{"compound": "WC-type niobium nitride", "system": "sheared by +3.6% between the [112̄0] and [0001] axes", "method": "DFT (r2SCAN)", "remark": "without LO-TO splitting", "highest optical phonon frequency at Γ [cm⁻¹]": 570}
{"compound": "ordered MgAs₀.₅P₃.₅", "space_group": "P1", "system": "-2% biaxial strain parallel to (001)", "method": "hybrid DFT (HSE06)", "remark": "without LO-TO splitting", "highest optical phonon frequency at Γ [cm⁻¹]": 503}
{"compound": "Pt₂Cu₃", "space_group": "R3̄m", "system": "-2.4% biaxial strain parallel to (0001)", "method": "DFT (PBEsol)", "remark": "without LO-TO splitting", "highest optical phonon frequency at Γ [cm⁻¹]": 255}
{"compound": "La₃O₄I", "space_group": "P4/mmm", "method": "DFT (PBEsol)", "remark": "without LO-TO splitting", "highest optical phonon frequency at Γ [cm⁻¹]": 508}
{"compound": "BaLaN", "space_group": "P4/nmm", "method": "SevenNet-l3i5 (machine-learned potential)", "remark": "doubtful: it relaxed to a cell whose proportions differ from the given one's by over 8%; without LO-TO splitting", "highest optical phonon frequency at Γ [cm⁻¹]": 411}
{"compound": "Ta3Ge4Si2", "space_group": "C222", "method": "DFT (PBEsol)", "remark": "without LO-TO splitting", "highest optical phonon frequency at Γ [cm⁻¹]": 380}
{"compound": "Mg2Cd4TeSSe4", "space_group": "C2/m", "method": "DFT (PBEsol)", "remark": "without LO-TO splitting", "highest optical phonon frequency at Γ [cm⁻¹]": 241}
{"compound": "RuIn₃", "space_group": "P4₂/mnm", "system": "sheared by +1.2% between the [001] and [110] axes", "method": "DFT (r2SCAN)", "remark": "without LO-TO splitting", "highest optical phonon frequency at Γ [cm⁻¹]": 246}
{"compound": "Hf3Te2", "space_group": "I4/mmm", "method": "HSE06+D3(BJ)", "remark": "without LO-TO splitting", "highest optical phonon frequency at Γ [cm⁻¹]": 180}
{"compound": "TlIrTe₂", "space_group": "P3̄m1", "system": "same cell size and shape as KIrTe₂", "method": "hybrid DFT (HSE06)", "remark": "without LO-TO splitting", "highest optical phonon frequency at Γ [cm⁻¹]": 183}
{"compound": "FeSbS", "space_group": "P21/c", "method": "DFT (PBEsol)", "remark": "without LO-TO splitting", "highest optical phonon frequency at Γ [cm⁻¹]": 429}
{"compound": "Ba₂Ni₃S₅", "space_group": "Cmmm", "method": "MACE-MPA-0 (machine-learned potential)", "remark": "without LO-TO splitting", "highest optical phonon frequency at Γ [cm⁻¹]": 340}
{"compound": "chalcopyrite AgGaSe2", "space_group": "I-42d", "method": "DFT (PBEsol)", "remark": "without LO-TO splitting", "highest optical phonon frequency at Γ [cm⁻¹]": 236, "measured": "highest zone-centre phonon 252 cm⁻¹ (by infrared spectroscopy)"}
{"compound": "ordered Sc₀.₅In₀.₅N", "space_group": "Cmmm", "method": "PET-OMAD-S (machine-learned potential)", "remark": "without LO-TO splitting", "highest optical phonon frequency at Γ [cm⁻¹]": 547}
{"compound": "Te₄As₃PI₄", "space_group": "P3m1", "system": "+0.8% strain applied along the [11̄00] axis", "method": "r2SCAN+D3(BJ)", "remark": "without LO-TO splitting", "highest optical phonon frequency at Γ [cm⁻¹]": 257}
{"compound": "Mg₂Cd₃S₃Te₂", "space_group": "R3m", "system": "+0.8% strain applied along the [112̄0] axis", "method": "hybrid DFT (HSE06)", "remark": "without LO-TO splitting", "highest optical phonon frequency at Γ [cm⁻¹]": 368}
{"compound": "HgO (mercury(II) oxide)", "space_group": "R3m", "method": "DFT (r2SCAN)", "remark": "without LO-TO splitting", "highest optical phonon frequency at Γ [cm⁻¹]": 287}
{"compound": "YHfAu4", "space_group": "P4/mmm", "method": "DFT (PBEsol)", "remark": "without LO-TO splitting", "highest optical phonon frequency at Γ [cm⁻¹]": 185}
{"compound": "Zn₄Sn₃GeN₈", "space_group": "P1", "system": "at p = 5 GPa", "method": "PET-OMat-S+D3(BJ) (machine-learned potential)", "remark": "without LO-TO splitting", "highest optical phonon frequency at Γ [cm⁻¹]": 707}
{"compound": "InGa2Al3Sb6", "space_group": "P3m1", "system": "at 2 GPa", "method": "DFT (PBEsol)", "remark": "without LO-TO splitting", "highest optical phonon frequency at Γ [cm⁻¹]": 336}
{"compound": "MgCdHgZnTe₄", "space_group": "Pm", "method": "DFT (r2SCAN)", "remark": "without LO-TO splitting", "highest optical phonon frequency at Γ [cm⁻¹]": 249}
{"compound": "L10 NiFe", "space_group": "P4/mmm", "method": "hybrid DFT (HSE06)", "remark": "doubtful: it relaxed to a cell whose proportions differ from the given one's by over 8%; without LO-TO splitting", "highest optical phonon frequency at Γ [cm⁻¹]": 256}
{"compound": "NiAs-type NbS", "space_group": "P63/mmc", "system": "-2% uniaxial strain along [1-100]", "method": "DFT (r2SCAN)", "remark": "without LO-TO splitting", "highest optical phonon frequency at Γ [cm⁻¹]": 381}
{"compound": "Mg2BeS3", "space_group": "Cc", "system": "+1.5% shear strain between [010] and [001]", "method": "DFT (PBEsol)", "remark": "without LO-TO splitting", "highest optical phonon frequency at Γ [cm⁻¹]": 521}